First-principles data

Crystal	Symmetry	System	Functional	Remark	Result	expt.
BaHfN2	R3m	-	optB88-vdW	-	calculated band-gap energy 1.79 eV	BaHfN2 (P4/nmm): band gap 2.17 eV (polycrystal, optical absorption edge)
trigonal AlB2P3	P3m1, no. 156	(11-20) facet, 5.1 Å slab	RPBE	-	calculated band-gap energy 0.00 eV	-
monoclinic Ge3SeSn2Te4	Cm, no. 8	(010) facet, 4.2 Å slab	PET-OMAD-S (machine-learned potential)	-	γ_surf 0.26 J/m²	-
Si7Sb	R3m	close pair	DFT-LDA	-	calculated HOMO-LUMO gap 0.000 eV	-
orthorhombic ordered W0.5Mo0.5S2	Pmmn, no. 59	two-dimensional crystal, 1 layer thick	PBE+D3(BJ)	-	E_vac − E_CBM 3.98 eV	-
monoclinic beryllium cadmium zinc telluride (Be2CdZnTe4)	Cm, no. 8	-	GGA-PBEsol	-	average distance d_avg from Te to the 2 nearest atoms 2.473 angstrom	-
orthorhombic ordered Ge0.25Si0.75	Cmcm, no. 63	(110) facet, 6.3 Å film with H-terminated surfaces	HSE06@PBE	-	E_vac − E_CBM 3.13 eV	-
trigonal ordered Ga0.25Al0.75As	P-3m1, no. 164	Ge_{Al} (site 2 of 2), 1 in every 12 substituted	GGA-PBEsol	-	mean density of states in a window of roughly ±0.4 eV centred on EF 0.316 states/eV per atom	-
CrCo2Si	Fm-3m	-	optB88-vdW	doubtful: the average over energy may be far from the value at the Fermi level itself, and can even change the other way	spin polarisation in the vicinity of the Fermi level 95.55 %	-
FeCoPtNi	P4mm	(110) surface, 3.7 Å film	DFT-LDA	-	workfunction 5.36 eV	-
NiAs-type BiPt	-	-	GGA-PBE	-	mean density of states in a window of roughly ±0.2 eV centred on EF 0.448 states/eV per atom	-
orthorhombic intermetallic AgCuPdSn	Pmn2_1, no. 31	-	GGA-PBEsol	-	lattice constant a 4.526 angstrom; b-axis lattice constant 4.987 angstrom; c-axis lattice parameter 5.630 angstrom; crystallographic density Dx 10.36 g/cm^3; average distance from each atom to its closest neighbor 2.749 angstrom; minimum interatomic distance 2.740 angstrom	-
rhombohedral ordered Si0.5Ge0.125Sn0.375	R3m, no. 160	Al_{Si} (site 3 of 4), x_Al = 25%	GGA-PBEsol	-	lattice constant a 4.122 angstrom; c-axis lattice parameter 42.40 angstrom; average bond length at the dopant site (4 nearest neighbors) 2.678 angstrom; ΔV/V (per-atom volumes) 1.800 %	-
Mo2S2Se4W	-	V_{Mo}[0] (next to 6 Se) in a sheet, 27-atom host supercell	DFT-LDA	doubtful	workfunction 5.35 eV	-
cubic Mg4O8SiSn	F-43m, no. 216	-	GGA-PBEsol	-	CBM effective mass 0.33 mₑ	-
rhombohedral intermetallic IrNi3	R-3m, no. 166	(11-20) facet, 5.2 Å slab	r2SCAN+rVV10	doubtful	workfunction 4.57 eV	-
monoclinic lead tin iodide (PbSnI4)	P2/m, no. 10	-	DFT-LDA	-	calculated direct band gap 1.728 eV	-
orthorhombic ordered Si0.5Ge0.5O2	Cmmm, no. 65	(100) facet, 12.3 Å slab	revPBE	-	calculated band-gap energy 2.48 eV	-
orthorhombic ordered Zr0.5Ti0.5O2	Pmma, no. 51	O_{i}[0], 48-atom host supercell	r2SCAN+D3(BJ)	-	total spin moment ms of the cell 2 μB; highest spin moment of any atom 1.167 μB	-
Co2AlBi	P21	(001) surface, 15.0 Å film	GGA-PBEsol	doubtful: it includes the strain energy of another functional's geometry	γ_surf 1.23 J/m²	-
Nb2WVO8	Cmm2	(010) surface, 6.8 Å film	HSE03	not the ground state; doubtful: this k-mesh is coarse for a metal	workfunction 4.87 eV	-
D03 Fe3Ni	-	(110) facet, 7.9 Å slab	GGA-PBE	doubtful: it includes the strain energy of another functional's geometry	γ_surf 2.14 J/m²	-
rhombohedral intermetallic PdNi	R-3m, no. 166	(10-10) facet, 6.1 Å slab	PW91	-	workfunction 4.98 eV	-
4H-SZn	P6_3mc, no. 186	(10-10) facet, 16.7 Å slab	GGA-PBE	-	average distance from each atom to its closest neighbor 2.307 angstrom; distance between the top and bottom atomic planes of the slab 15.98 angstrom; minimum interatomic distance 2.184 angstrom	-